When trigonal TaW4Mo [#164] is calculated with MACE-MPA-0 (machine-learned potential) (remark: without LO-TO splitting), the highest zone-center phonon is 232 cm-1. When LiAlTe2 [P-3m1] is calculated with PET-MAD-S 1.6 (machine-learned potential) (remark: without LO-TO splitting), the highest zone-center phonon is 311 cm-1. We ran DFT (LDA) on rhombohedral cadmium metasilicate (CdSiO3) [#148] (remark: without LO-TO splitting) and found that its highest zone-center phonon is 788 cm-1. When trigonal In2Ga2S3Se [#156] (at 3 GPa) is calculated with r²SCAN+D3(BJ) (remark: without LO-TO splitting), the highest zone-center phonon is 348 cm-1. We ran PET-OMat-S (machine-learned potential) on tetragonal HfTiCu4In2 [#123] (remark: without LO-TO splitting) and found that its highest zone-center phonon is 218 cm-1. We ran SevenNet-0 (machine-learned potential) on monoclinic SrPbLaTaO6 [#8] (at the lattice parameters of BaSrLaTaO6) (remark: without LO-TO splitting) and found that its highest zone-center phonon is 707 cm-1. When tetragonal Sc2AlN3 [#139] (at 3 GPa) is calculated with DFT-HSE06 (remark: without LO-TO splitting), the highest zone-center phonon is 759 cm-1. When In4N2S2Se [C2/m] is calculated with PET-OMat-S (machine-learned potential) (remark: without LO-TO splitting), the highest zone-center phonon is 621 cm-1. When tetragonal Hg4LaCd [#123] is calculated with DFT-HSE06 (remark: without LO-TO splitting), the highest zone-center phonon is 105 cm-1. When tetragonal K2Na2OSe [#99] ((100) in-plane biaxial strain of +1.6%, no out-of-plane cell relaxation) is calculated with DFT-r2SCAN (remark: without LO-TO splitting), the highest zone-center phonon is 254 cm-1. When tetragonal Sr2ScSbO6 [#87] (+1.6% biaxial strain parallel to (110)) is calculated with DFT-r2SCAN (remark: without LO-TO splitting), the highest zone-center phonon is 765 cm-1. We ran r²SCAN+D3(BJ)-ATM on orthorhombic lanthanum yttrium oxide [#62] (at 9 GPa) (remark: without LO-TO splitting) and found that its highest zone-center phonon is 658 cm-1. When hexagonal aluminum diboride (AlB2) [#191] ([11-20] axis strained uniaxially by +2.4%) is calculated with SG4 (remark: doubtful; without LO-TO splitting), the highest zone-center phonon is 977 cm-1. In experiments on unstrained AlB2 (hexagonal AlB2-type, P6/mmm), the highest zone-centre phonon is 980 cm⁻¹ (Raman scattering). When rhombohedral Ca2Pd3Si [#166] (+2% biaxial strain parallel to (11-20)) is calculated with DFT-r2SCAN (remark: without LO-TO splitting), the highest zone-center phonon is 247 cm-1. When CdSn2Se2Te [P3m1] is calculated with PET-MAD-S 1.6 (machine-learned potential) (remark: without LO-TO splitting), the highest zone-center phonon is 152 cm-1. When AgAlTe2 [P-4m2] is calculated with DFT-PBEsol (remark: without LO-TO splitting), the highest zone-center phonon is 340 cm-1. When orthorhombic LaAuZn2Si [#44] is calculated with DFT-PBEsol (remark: without LO-TO splitting), the highest zone-center phonon is 316 cm-1. We ran DFT-r2SCAN on rhombohedral YSc5AlN7 [#160] ([1-100] axis strained uniaxially by -3%) (remark: without LO-TO splitting) and found that its highest zone-center phonon is 711 cm-1. We ran DFT-PBEsol on rhombohedral BaAgIn2 [#160] (remark: without LO-TO splitting) and found that its highest zone-center phonon is 153 cm-1. We ran DFT-PBEsol on ZrSnO4 [I41/amd] (remark: without LO-TO splitting) and found that its highest zone-center phonon is 825 cm-1. We ran DFT-r2SCAN on Si3Se4 [Pbam] (-0.8% uniaxial strain along [010]) (remark: without LO-TO splitting) and found that its highest zone-center phonon is 383 cm-1. When HfV3C4 [Pm-3m] is calculated with PET-OMAD-S (machine-learned potential) (remark: without LO-TO splitting), the highest zone-center phonon is 791 cm-1. We ran r²SCAN+rVV10 on GeSbSe3 [R3m] (on the lattice of GeSbTe3) (remark: without LO-TO splitting) and found that its highest zone-center phonon is 198 cm-1. We ran DFT-r2SCAN on cubic IrRhZnAl [#216] (-0.8% biaxial strain parallel to (110)) (remark: without LO-TO splitting) and found that its highest zone-center phonon is 327 cm-1. When rhombohedral Ta2Fe3Mn [#166] is calculated with MACE-MPA-0 (machine-learned potential) (remark: without LO-TO splitting), the highest zone-center phonon is 327 cm-1. We ran DFT (LDA) on antiperovskite Ba3SnO [#221] (remark: without LO-TO splitting) and found that its highest zone-center phonon is 176 cm-1. When Be3ZnSe4 [P-43m] (at 2.5 GPa) is calculated with DFT-r2SCAN (remark: without LO-TO splitting), the highest zone-center phonon is 571 cm-1. We ran vdW-DF2 on trigonal SnBi4S7 [#164] (remark: without LO-TO splitting) and found that its highest zone-center phonon is 236 cm-1. When MnCoGa [I4mm] is calculated with DFT-PBEsol (remark: without LO-TO splitting), the highest zone-center phonon is 274 cm-1. We ran PET-OMAD-S (machine-learned potential) on ScCuSn [P63mc] (remark: without LO-TO splitting) and found that its highest zone-center phonon is 245 cm-1. We ran DFT-r2SCAN on monoclinic In3AlP2As2 [#5] (remark: without LO-TO splitting) and found that its highest zone-center phonon is 408 cm-1. When tetragonal Al3As2Sb [#119] is calculated with DFT-r2SCAN (remark: without LO-TO splitting), the highest zone-center phonon is 375 cm-1.